Task: estimate the r²SCAN result for BaScNi2Si2 (No. 99) (remark: without LO-TO splitting).
Answer: ω_max(Γ) 338 cm⁻¹

Task: estimate the GGA-PBEsol result for CsKAg2O4 (No. 5) (-2% (001) biaxial strain).
Answer: low-frequency dielectric constant 6.9

Q: What does MACE-MPA-0 (machine-learned potential) give for In5AlAs2Sb4 (P3m1) (remark: without LO-TO splitting)?
A: The ω_max(Γ) is 301 cm⁻¹.

Task: estimate the r²SCAN result for AlGa4PAs4 (R3m) (at 2 GPa).
Answer: mean atomic volume 21.7 Å³/atom

Task: estimate the HSE06 result for AgCuCdSiSe4 (No. 82) (uniaxial strain ε = +3.6% along [110]).
Answer: lowest zone-centre optic mode frequency (negative when imaginary) 37.91 cm⁻¹

Q: What does GGA-PBEsol give for ordered Cd0.25Hg0.75Te (No. 121) (shear strain of +2.25% between the [001] and [110] directions)?
A: The strain energy is 1.081 meV/atom and the τ is 0.456 GPa.

Experiment gives TiIr3 (Pm-3m) a volume of 14.21 Å³/atom (diffraction).
Task: estimate the MS-PBEl result for L12 TiIr3 (No. 221).
Answer: mean atomic volume 14.1 Å³/atom

Experiment gives unstrained Al2O3 (α, R-3c) a band gap of 8.8 eV (direct).
Q: What does rMS-RPBEl give for alumina (No. 160) (+1.2% (10-10) biaxial strain)?
A: The calculated band gap is 4.40 eV.

Q: What does OFR2 give for CoNi2MgC (No. 123)?
A: The calculated band gap is 0.00 eV.

Task: estimate the r2SCAN+D3(BJ) result for strontium metavanadate (No. 12) (+1.6% (010) biaxial strain).
Answer: strain energy 2.381 meV/atom and average in-plane stress (tensile positive) 1.700 GPa

Q: What does PET-OMAD-S (machine-learned potential) give for RbCl2 (No. 12)?
A: The lowest zone-centre optic mode frequency (negative when imaginary) is 29.87 cm⁻¹.

Q: What does SOGGA11-X give for Cs2Be2PAs (No. 187)?
A: The calculated direct band gap is 2.821 eV.

Q: What does GGA-PBEsol give for low-pressure magnesium boron nitride (+0.5% (11-20) biaxial strain) (remark: without LO-TO splitting)?
A: The ω_max(Γ) is 1806 cm⁻¹.

Q: What does BLYP+D3 give for fluorine (No. 166) (at a pressure of 6 GPa)?
A: The calculated band gap is 1.29 eV.

Task: estimate the N12 result for Be2Si2P3Bi (No. 5).
Answer: mean atomic volume 18.1 Å³/atom

Q: What does PBEsol+D3 give for ordered BeS0.5Te0.5 (No. 122)?
A: The harmonic average of the effective mass of holes over crystal directions is 0.549 mₑ.